Simulation summary

We ran PBEsol on B2 RuAl [Pm-3m] (+0.8% biaxial strain in the (001) plane) and found that its density of electronic states g(E) within roughly 0.2 eV on either side of the Fermi level is 0.796 states/eV per atom, its ⟨vF⟩ is 5.541 10⁵ m/s, its direction-averaged Drude plasma frequency is 7.847 eV, its unscreened plasma energy in the basal plane is 7.829 eV, its ħω_p,c is 7.883 eV and its direction-averaged resistivity scaling figure of merit (ρ0λ) is 5.519 10⁻¹⁶ Ω m².

We ran vdW-DF-cx on hexagonal B2Mg (-0.8% [0001] uniaxial strain) and found that its density of electronic states g(E) within roughly 0.2 eV on either side of the Fermi level is 0.236 states/eV per atom, its ⟨vF⟩ is 8.320 10⁵ m/s, its energy relative to the unstrained structure is 0.556 meV/atom and its uniaxial stress (tension positive) is -2.424 GPa.

When In [I4/mmm, No. 139] (+0.5% (001) biaxial strain) is calculated with LDA, the density of electronic states g(E) within roughly 0.2 eV on either side of the Fermi level is 0.449 states/eV per atom, the ⟨vF⟩ is 14.89 10⁵ m/s, the direction-averaged Drude plasma frequency is 10.54 eV, the unscreened plasma energy in the basal plane is 10.66 eV, the ħω_p,c is 10.29 eV and the direction-averaged resistivity scaling figure of merit (ρ0λ) is 7.060 10⁻¹⁶ Ω m². In experiments on unstrained In (I4/mmm), the plasma energy is 10.9 eV (unrestricted Drude plus two-Lorentz fit).

We ran MS2 on rocksalt SZn [Fm-3m, No. 225] (remark: doubtful) and found that its density of electronic states g(E) within roughly 0.2 eV on either side of the Fermi level is 0.053 states/eV per atom.